Simulation summary

In the lab, unstrained Li2O (Fm-3m) shows a volume of 8.23 Å³/atom (diffraction). At the r2SCAN level, Li2O (Pnma) (-3% biaxial strain in the (100) plane) shows a volume of 7.2 Å³/atom.

According to r2SCAN, double perovskite Ba2UZnO6 (+3% biaxial strain in the (001) plane) has a volume of 15.3 Å³/atom.